First-principles data

Crystal & Symmetry & Case & Functional & Remark & Result & experiment \\
\hline
orthorhombic AgCs$_2$Cl$_3$ & Pnma, #62 & neutral vacant Cl site (VCl) (site 1 of 3), 48-atom simulation cell & HSE06 & - & calculated max. energy gap near E$_F$ 2.877 eV; calculated highest occupied to lowest unoccupied eigenvalue gap 1.119 eV; total magnetic moment per cell 1 Bohr magnetons; highest spin moment of any atom 0.234 Bohr magnetons & - \\
tetragonal TiAg$_2$MgSe$_4$ & I-4, #82 & neutral Ag on the Ti site (AgTi), 32-atom simulation cell & HSE06 & - & calculated max. energy gap near E$_F$ 1.477 eV; calculated highest occupied to lowest unoccupied eigenvalue gap 0.000 eV & - \\
rhombohedral CsO$_3$Cl & R3m, #160 & Se atom occupying a Cl lattice site (SeCl), 1-in-7 replacement & HSE06@PBE & - & calculated max. energy gap near E$_F$ 4.735 eV; calculated highest occupied to lowest unoccupied eigenvalue gap 1.994 eV; total magnetic moment per cell 1 Bohr magnetons; highest spin moment of any atom 0.141 Bohr magnetons & - \\
monoclinic ordered Sc$_{0.2}$Al$_{0.8}$N & Cm, #8 & C atom occupying a N lattice site (CN) (site 4 of 5), 1-in-15 replacement & DD-r2SCANH & doubtful & calculated max. energy gap near E$_F$ 3.032 eV & Sc0.2Al0.8N (alloy, P63mc): band gap = 5.0 eV (film, absorption edge from spectroscopic ellipsometry) \\
InAl5As6 & P-4m2 & Ge substituting for Al (site 2 of 3), 20% Ge & HSE06 & doubtful & calculated max. energy gap near E$_F$ 0.839 eV & - \\
orthorhombic ordered Cd$_{0.4}$Zn$_{0.6}$O & Imm2, #44 & Al atom occupying a Zn lattice site (AlZn) (site 1 of 2), 1-in-9 replacement & HSE06 & - & calculated max. energy gap near E$_F$ 1.397 eV; calculated highest occupied to lowest unoccupied eigenvalue gap 0.000 eV & Cd0.4Zn0.6O (alloy, wurtzite, P63mc): optical gap = 2.95 eV (direct, electrodeposited polycrystalline film, optical transmission) \\
trigonal SnTi$_2$Sr$_3$O$_9$ & P-3m1, #164 & - & r2SCAN+rVV10 & - & calculated max. energy gap near E$_F$ 3.000 eV; calculated highest occupied to lowest unoccupied eigenvalue gap 3.000 eV & - \\
orthorhombic Al$_3$Ga$_5$AsSb$_7$ & Pmm2, #25 & Sn atom occupying an Al lattice site (SnAl) (site 2 of 3), 1-in-6 replacement & TASK & - & calculated max. energy gap near E$_F$ 0.829 eV; calculated highest occupied to lowest unoccupied eigenvalue gap 0.000 eV & - \\